{"formula": "BaAlGaB2O7", "sg": "R3", "case": "+2.4% uniaxial strain along [11-20]", "xc": "DD-RSH-CAM", "calculated minimum direct band gap [eV]": 8.889}
{"formula": "CsKCd2Cl4Br2", "sg": "#139", "xc": "PBEsol", "heat of formation [eV/atom]": -1.4}
{"formula": "Ti4WCu3", "sg": "#123", "xc": "PBEsol", "elastic constant C13 [GPa]": 122.8, "elastic constant C33 [GPa]": 183.2, "elastic constant C44 [GPa]": 68.15, "largest atomic spin magnetic moment [Bohr magnetons]": 0.598, "VRH Poisson's ratio": 0.343, "longitudinal sound velocity vl (polycrystalline) [km/s]": 5.239}
{"formula": "CoRhF6", "sg": "#148", "xc": "PET-OMat-S (machine-learned potential)", "wavenumber of the lowest-lying optical phonon at the Brillouin zone centre (negative if imaginary) [1/cm]": 120.5}
{"formula": "Hf2InS", "sg": "R3m", "xc": "PBEsol", "volume [Å³ per atom]": 19}
{"formula": "Hf3TaC4", "sg": "#47", "xc": "PBEsol", "DOS within ~0.2 eV of EF [states/eV per atom]": 0.202, "polycrystalline shear modulus in the Voigt-Reuss-Hill approximation [GPa]": 210.9, "VRH-averaged elastic modulus E [GPa]": 505.3, "VRH Poisson's ratio": 0.198, "longitudinal sound velocity vl (polycrystalline) [km/s]": 6.465, "transverse elastic wave velocity in the polycrystal [km/s]": 3.967}
{"formula": "ordered Sn0.125Si0.375Ge0.5", "sg": "#156", "xc": "PBEsol+SOC", "remark": "doubtful: it includes the strain energy of another functional's geometry", "heat of formation [eV/atom]": 0.1}
{"formula": "CuC2N3", "sg": "#63", "case": "ε_biax = -2% in the (001) plane", "xc": "r²SCAN+D3(BJ)", "remark": "without LO-TO splitting", "maximum zone-center phonon frequency (no LO-TO splitting) [1/cm]": 2409, "measured": "unstrained CuC2N3 (Cmcm): highest zone-centre phonon = 2294 cm⁻¹ (powder, Raman and infrared spectroscopy)"}
{"formula": "fluorite-type CoSi2", "sg": "#225", "case": "-2% uniaxial strain parallel to [111]", "xc": "r2SCAN", "ρ0λ within the basal plane [10⁻¹⁶ Ω m²]": 9.378, "ρ0 × λ (∥ c) [10⁻¹⁶ Ω m²]": 9.220, "strain energy per atom [meV/atom]": 4.517, "uniaxial stress σ (positive in tension) [GPa]": -5.787}
{"formula": "AgSn2", "sg": "#225", "case": "ε_biax = +0.8% in the (111) plane", "xc": "r²SCAN+SOC", "volume [Å³ per atom]": 25}
{"formula": "AuFeI4", "sg": "#82", "xc": "AM05", "remark": "not the ground state", "heat of formation [eV/atom]": -0.2}
{"formula": "CuInGe2O6", "sg": "R3", "xc": "LDA", "remark": "doubtful: it includes the strain energy of another functional's geometry", "heat of formation [eV/atom]": -1.6}
{"formula": "half-Heusler TiRhSb", "xc": "MS2", "calculated band-gap energy [eV]": 1.0}
{"formula": "MgFeF6", "sg": "#148", "case": "(0001)-plane biaxial strain: +2.4%, cell clamped out of plane", "xc": "r2SCAN", "remark": "doubtful: two programs disagree under PBEsol", "DOS within ~0.2 eV of EF [states/eV per atom]": 0.575, "degree of spin polarisation around EF [%]": 100, "largest atomic spin magnetic moment [Bohr magnetons]": 3.393}
{"formula": "HBr phase III", "sg": "#36", "case": "at 1 GPa", "xc": "HSE06+D3", "calculated minimum direct band gap [eV]": 5.993}
{"formula": "ScCo3B2", "sg": "P6/mmm", "case": "+1% uniaxial strain along [11-20]", "xc": "MACE-MPA-0 (machine-learned potential)", "remark": "without LO-TO splitting", "maximum zone-center phonon frequency (no LO-TO splitting) [1/cm]": 698}
{"formula": "CsKScBiTe4", "sg": "#10", "xc": "mBEEF", "heat of formation [eV/atom]": -1.0}
{"formula": "HfTi2GeC4", "sg": "#156", "xc": "SevenNet-0 (machine-learned potential)", "remark": "doubtful: it relaxed to a cell whose proportions differ from the given one's by over 8%", "elastic constant C44 [GPa]": 54.68, "VRH Poisson's ratio": 0.384, "longitudinal sound velocity vl (polycrystalline) [km/s]": 5.136, "transverse elastic wave velocity in the polycrystal [km/s]": 2.232, "Debye temperature derived from elastic moduli [K]": 317.1}
{"formula": "OsNi5", "sg": "#65", "xc": "PBEsol", "DOS within ~0.2 eV of EF [states/eV per atom]": 1.383, "polycrystalline shear modulus in the Voigt-Reuss-Hill approximation [GPa]": 119.1, "VRH-averaged elastic modulus E [GPa]": 310.3, "VRH Poisson's ratio": 0.302, "longitudinal sound velocity vl (polycrystalline) [km/s]": 5.869, "transverse elastic wave velocity in the polycrystal [km/s]": 3.123}
{"formula": "Ti2Au3Ag", "sg": "#99", "xc": "HSE06", "calculated band-gap energy [eV]": 0.0}
{"formula": "ZrAuGa2", "sg": "P4/mmm", "xc": "PBEsol", "bulk elastic modulus [GPa]": 130}
{"formula": "Sc3Sb2Se", "sg": "#71", "xc": "r2SCAN", "largest Se–ligand distance in the first coordination shell [Å]": 2.885}
{"formula": "Al2TaC3", "sg": "#164", "case": "(10-10)-plane biaxial strain: +2%, cell clamped out of plane", "xc": "MACE-MPA-0 (machine-learned potential)", "remark": "without LO-TO splitting", "maximum zone-center phonon frequency (no LO-TO splitting) [1/cm]": 576}
{"formula": "Mg2Zn5Se2Te5", "sg": "#160", "xc": "SevenNet-0 (machine-learned potential)", "bulk elastic modulus [GPa]": 43}